First-principles data

crystal & space group & case & experiment & method & remark & result \\
\hline
SnTa$_{2}$Te$_{5}$Se & Cm & - & - & r²SCAN & - & density of states within about 0.2 eV of the Fermi level 0.363 states/eV per atom \\
KH$_{2}$OCl & Pmma & - & - & TM & - & energy of formation -1.4 eV/atom \\
CO2 & P42/mnm & at 2 GPa & CO2 (Pa-3) at ambient pressure: volume 14.82 Å³/atom (150 K, diffraction) & SevenNet-l3i5+D3(BJ) (machine-learned potential) & - & volume 12 Å³/atom \\
Hf2Fe2RhPdAl2 & P-4m2 & - & - & PET-OMat-S (machine-learned potential) & - & elastic constant C44 82.33 GPa; Poisson's ratio (Hill average) 0.323; longitudinal speed of sound in a polycrystal 5.122 km/s; transverse speed of sound in a polycrystal 2.619 km/s; elastic Debye temperature 355.6 K \\
C6FI2N3O6 & C2 & -2% uniaxial strain along [001] & - & N12 & - & theoretical band gap 1.9 eV \\
WV3S2Se6 & P3m1 & - & - & rev-vdW-DF2 & - & volume 19 Å³/atom \\
In2AgSb & Amm2 & on the lattice of In2AuSb & - & OFR2 & doubtful & density of states within about 0.2 eV of the Fermi level 0.344 states/eV per atom \\
Mn$_{5}$Sn$_{6}$ & Immm & in the Mn$_{5}$Ga$_{6}$ lattice & - & HSE03 & - & density of states within about 0.4 eV of the Fermi level 0.393 states/eV per atom; spin polarisation near the Fermi level -39.58 %; largest spin moment on one atom 3.130 μB \\